First-principles data

r²SCAN run on tetragonal barium peroxide in I4/mmm, +1.6% biaxial strain in the (100) plane finished: computed min. direct gap = 2.681 eV
PW91 run on rhombohedral ordered SnS₁.₇₅Se₀.₂₅ in R3m, +1.2% biaxial strain in the (0001) plane (remark: doubtful) finished: direction-averaged hole mass m_h (harmonic mean) = 0.829 m0
GGA-PBE run on tetragonal HfCrFe₂ in P4/mmm, -2.4% uniaxial strain along [001] finished: D(E) averaged from about 0.2 eV below to about 0.2 eV above E_F = 1.245 states/eV per atom, average Fermi velocity = 1.878 10⁵ m/s, energy relative to the unstrained structure = 5.879 meV per atom, axial stress under uniaxial loading (tensile positive) = -5.003 GPa
GGA-PBE run on trigonal Ga₂AlP₂Sb in P3m1, on the lattice of Ga2AlAs2Sb finished: G_Hill = 34.50 GPa, isotropic Young's modulus in the Voigt–Reuss–Hill (VRH) scheme = 81.53 GPa, stiffness matrix element C11 = 90.66 GPa, stiffness matrix element C12 = 22.22 GPa, stiffness matrix element C13 = 13.61 GPa, stiffness matrix element C33 = 103.9 GPa
rigid-ion Morse (force field) run on orthorhombic ordered Zr₀.₅Ti₀.₅O₂ in Cmmm, -1.5% uniaxial strain along [001] (remark: without LO-TO splitting) finished: top zone-centre optical mode = 915 cm^-1 [experiment: unstrained Zr0.5Ti0.5O2 (alloy, Pbcn): highest zone-centre phonon = 799 cm⁻¹ (Raman spectroscopy)]
GGA-PBE run on wurtzite indium antimonide, +1.6% uniaxial strain along [1-100] finished: energy relative to the unstrained structure = 1.367 meV per atom, axial stress under uniaxial loading (tensile positive) = 0.815 GPa
SCAN run on monoclinic NaCrTeS₄ in P2/m finished: computed band gap E_g = 1.00 eV
LDA (VWN) run on WMoS2Se2 in P3m1, -2.4% biaxial strain in the (0001) plane finished: computed min. direct gap = 1.712 eV [experiment: WMoS2Se2 (alloy, P63/mmc): optical gap = 1.74 eV (nanostructure, UV-Vis absorbance)]
GGA-PBEsol run on monoclinic Al₂SiO₅ in C2/c finished: ρ = 3.955 g/cc, mean nearest-neighbour (NN) spacing = 1.785 angstrom, unit-cell parameter a = 9.436 angstrom, cell length b = 4.685 angstrom, c-axis length = 6.639 angstrom, β angle of the conventional unit cell = 112.0 deg [experiment: Al2SiO5 (andalusite, Pnnm): density = 3145 kg/m³ (single crystal)]
GGA-PBEsol run on orthorhombic HfTi₅Si₆ in Pmmm, at 10 GPa finished: atomic volume = 13.8 Å³ per atom
GGA-PBE run on tetragonal TiGeO₄ in P4̄m2, at 8 GPa finished: atomic volume = 9.6 Å³ per atom
PET-OMat-S (machine-learned potential) run on cubic TiCoMoAl in F4̄3m finished: formation energy = -0.02 eV atom⁻¹
GGA-PBEsol run on monoclinic GeSi₂N₄ in P2₁/m, -1.6% uniaxial strain along [010] finished: atomic volume = 11.0 Å³ per atom
GGA-PBEsol run on monoclinic Sc₅InN₆ in C2/m finished: computed min. direct gap = 0.924 eV
r²SCAN run on tetragonal Cu₅FBr₄ in I4/mmm finished: unit-cell parameter a = 8.725 angstrom, ρ = 5.774 g/cc, mean nearest-neighbour (NN) spacing = 2.381 angstrom
optB88-vdW run on trigonal Ge₃Br₂I₄ in P3̄m1 finished: frequency of the lowest Γ-point optical mode (negative values denote imaginary frequencies) = -26.95 cm^-1
GGA-PBEsol run on tetragonal Ba₂ZrNbO₆ in P4/mmm, -2.4% biaxial strain in the (100) plane, other dimensions held finished: computed band gap E_g = 0.00 eV
GGA-PBEsol run on Mg5Cu2O7 in C2/m finished: atomic volume = 9.3 Å³ per atom
CHGNet 0.3.0 (machine-learned potential) run on ReMoO6 in P4212 (remark: doubtful) finished: atomic volume = 13.9 Å³ per atom
LAK run on orthorhombic MoReSn₂S₈ in Pmm2, -0.5% uniaxial strain along [001] finished: D(E) averaged from about 0.4 eV below to about 0.4 eV above E_F = 0.242 states/eV per atom
MACE-MPA-0 (machine-learned potential) run on rhombohedral Mg₂TiSiO₆ in R3, -1.2% uniaxial strain along [0001] finished: atomic volume = 9.7 Å³ per atom
SevenNet-l3i5 (machine-learned potential) run on orthorhombic ordered Hf₀.₅Ti₀.₅C in Pmmn, +0.75% biaxial strain in the (010) plane finished: atomic volume = 11.6 Å³ per atom
GGA-PBEsol run on orthorhombic ZrVO₄ in Pmc2₁, spins ferromagnetic (remark: doubtful) finished: maximum atom-resolved spin moment = 0.724 μ_B
rev-vdW-DF2 run on rhombohedral GeSc₂SeTe₃ in R3m finished: ρ = 5.284 g/cc, mean nearest-neighbour (NN) spacing = 2.789 angstrom, unit-cell parameter a = 4.020 angstrom, c-axis length = 42.05 angstrom, ⟨d⟩ from the Sc site to its 6 NNs = 2.876 angstrom